How well do first-principles methods describe PtSbS (P213)?

### Lattice constant a
| source | value | notes |
|---|---|---|
| r²SCAN | 6.243 Å | calculated |
| experiment | 6.174 Å | ullmannite-type cubic, 300 K, powder X-ray diffraction |

### Superconducting temperature
| source | value | notes |
|---|---|---|
| PBEsol + SOC | 2.3 K | calculated |
| r²SCAN | 2.6 K | calculated |
| r2SCAN, by McMillan's formula | 3.1 K | calculated |
| PBEsol + SOC, by Allen and Dynes formula | 2.7 K | calculated |
| PBEsol + SOC, by McMillan's formula | 2.7 K | calculated |
| r2SCAN, by Allen and Dynes formula | 3.2 K | calculated |
| experiment | 0.15 K | from the onset of zero resistance, on a polycrystal |

### Band gap
| source | value | notes |
|---|---|---|
| BEEF-vdW | 0.00 eV | calculated |
| r2SCAN+rVV10 | 0.00 eV | calculated |
| r²SCAN | 0.00 eV | calculated |
| WC | 0.00 eV | calculated |
| MS-PBEl | 0.00 eV | calculated |
| PBE | 0.00 eV | calculated |
| vdW-DF2 | 0.00 eV | calculated |
| HSE06 | 0.00 eV | calculated |
| rev-vdW-DF2 | 0.00 eV | calculated |
| PBEsol | 0.00 eV | calculated |
| LDA | 0.00 eV | calculated |
| LAK | 0.00 eV | calculated |
| experiment | 0 eV | a metal, no gap |

### Debye temperature
| source | value | notes |
|---|---|---|
| r²SCAN | 247 K | calculated |
| experiment | 256 K | ullmannite-type cubic, ceramic, calorimetric, heat capacity |